DFT results

Ag₉Cu [P4/m] by DFT (r2SCAN) -> unit cell dimension a 6.439 Å, unit-cell parameter c 4.042 Å, mass density 10.25 g/cm^3, average nearest-neighbor distance ⟨d_NN⟩ 2.833 Å, minimum first-shell distance around Ag 2.818 Å, longest Ag–X distance (X = first-shell neighbor) 2.931 Å
BaAg₂Pd [Cmcm], ε_biax = -0.8% in the (100) plane by DFT (r2SCAN) -> unit cell dimension a 4.552 Å, unit-cell parameter b 10.96 Å, unit-cell parameter c 7.920 Å, mass density 7.728 g/cm^3, average nearest-neighbor distance ⟨d_NN⟩ 2.822 Å, minimum first-shell distance around Pd 2.745 Å
Sr₂CaBr₆ [C2/m], +1.5% [001] uniaxial strain by HSE06+D3 -> unit cell dimension a 17.45 Å, unit-cell parameter b 4.523 Å, unit-cell parameter c 7.971 Å, mass density 3.668 g/cm^3, average nearest-neighbor distance ⟨d_NN⟩ 2.972 Å, minimum first-shell distance around Ca 2.915 Å
rhombohedral AgBiSe2 [R-3m] by hybrid DFT (HSE06) -> unit cell dimension a 4.163 Å, unit-cell parameter c 19.88 Å, mass density 7.927 g/cm^3, average nearest-neighbor distance ⟨d_NN⟩ 2.907 Å, minimum first-shell distance around Ag 2.894 Å, longest Ag–X distance (X = first-shell neighbor) 2.894 Å; vs observed: a = 4.165, c = 19.793 Å (diffraction); AgBiSe2 (room-temperature phase, hexagonal, P-3m1): density 7.94 g/cm³ (298 K, X-ray)
VCrB2 [Amm2] by DFT (r2SCAN) -> unit cell dimension a 2.927 Å, unit-cell parameter b 2.974 Å, unit-cell parameter c 7.895 Å, mass density 6.019 g/cm^3, average nearest-neighbor distance ⟨d_NN⟩ 1.981 Å, minimum first-shell distance around Cr 2.185 Å
Ag₂Sn₂SiGeSe₈ [C2], ε_biax = -2% in the (010) plane by DFT (r2SCAN) -> unit cell dimension a 8.702 Å, unit-cell parameter b 10.84 Å, unit-cell parameter c 8.654 Å, mass density 4.824 g/cm^3, average nearest-neighbor distance ⟨d_NN⟩ 2.426 Å, minimum first-shell distance around Ge 2.370 Å
Y₄Co₃Zn [Pmm2], ε_biax = +1% in the (010) plane by DFT (PBEsol) -> unit cell dimension a 4.003 Å, unit-cell parameter b 3.923 Å, unit-cell parameter c 10.36 Å, mass density 6.101 g/cm^3, average nearest-neighbor distance ⟨d_NN⟩ 2.593 Å, minimum first-shell distance around Y 2.790 Å
La₂PdAs₂ [P6₃/mmc], at a pressure of 1.5 GPa by DFT (r2SCAN) -> unit cell dimension a 4.379 Å, unit-cell parameter c 15.03 Å, mass density 7.105 g/cm^3, average nearest-neighbor distance ⟨d_NN⟩ 2.864 Å
In₃AlP₂Sb₂ [Amm2], +1% [100] uniaxial strain by DFT (r2SCAN) -> unit cell dimension a 4.389 Å, unit-cell parameter b 8.614 Å, unit-cell parameter c 12.21 Å, mass density 4.869 g/cm^3, average nearest-neighbor distance ⟨d_NN⟩ 2.576 Å, minimum first-shell distance around P 2.440 Å
MnPtS₂ [R3̄m], AFM, alternating (0001) planes by DFT (PBEsol) -> unit cell dimension a 3.079 Å, unit-cell parameter c 21.73 Å, mass density 8.771 g/cm^3, average nearest-neighbor distance ⟨d_NN⟩ 2.246 Å
CH3SiNO [Pnma] by HSE06+D3 -> unit cell dimension a 7.978 Å, unit-cell parameter b 6.502 Å, unit-cell parameter c 7.114 Å, mass density 1.316 g/cm^3, average nearest-neighbor distance ⟨d_NN⟩ 1.349 Å, minimum first-shell distance around N 1.191 Å; vs observed: a = 7.96, b = 6.52, c = 7.1 Å (single crystal, 138 K, single-crystal X-ray diffraction, on the paper's own axes)
VMo₂Si₃C₆ [P3m1], +2% [11̄00] uniaxial strain by DFT (r2SCAN) -> unit cell dimension a 3.169 Å, unit-cell parameter c 15.91 Å, mass density 4.854 g/cm^3, average nearest-neighbor distance ⟨d_NN⟩ 1.922 Å, minimum first-shell distance around Si 1.894 Å, longest Si–X distance (X = first-shell neighbor) 1.927 Å
Y2Si2O7 [P21/m], +1% biaxial strain in the (010) plane by DFT (r2SCAN) -> unit cell dimension a 5.092 Å, unit-cell parameter b 8.008 Å, unit-cell parameter c 7.417 Å, mass density 4.015 g/cm^3, average nearest-neighbor distance ⟨d_NN⟩ 1.729 Å, minimum first-shell distance around O 1.610 Å; vs observed: Y2Si2O7 (P21/m): a = 5.036, b = 8.065, c = 7.327 Å (single crystal, single-crystal X-ray diffraction, on the paper's own axes); unstrained Y2Si2O7 (phase not stated): density 4.06 g/cm³
TiCoNi₂Ge₂ [P4mm] by DFT (PBEsol) -> unit cell dimension a 3.576 Å, unit-cell parameter c 6.050 Å, mass density 7.929 g/cm^3, average nearest-neighbor distance ⟨d_NN⟩ 2.396 Å
MoTaS₂Se₂ [P6̄m2], ε_biax = -1.6% in the (0001) plane by r2SCAN+D3(BJ) -> unit cell dimension a 3.258 Å, unit-cell parameter c 12.66 Å, mass density 7.117 g/cm^3, average nearest-neighbor distance ⟨d_NN⟩ 2.484 Å, minimum first-shell distance around Ta 2.452 Å, longest Ta–X distance (X = first-shell neighbor) 2.452 Å
Ni₃O₄ [Cmmm], ε_biax = +3% in the (001) plane by DFT (r2SCAN) -> unit cell dimension a 6.005 Å, unit-cell parameter b 8.126 Å, unit-cell parameter c 2.792 Å, mass density 5.851 g/cm^3, average nearest-neighbor distance ⟨d_NN⟩ 1.931 Å, minimum first-shell distance around O 1.884 Å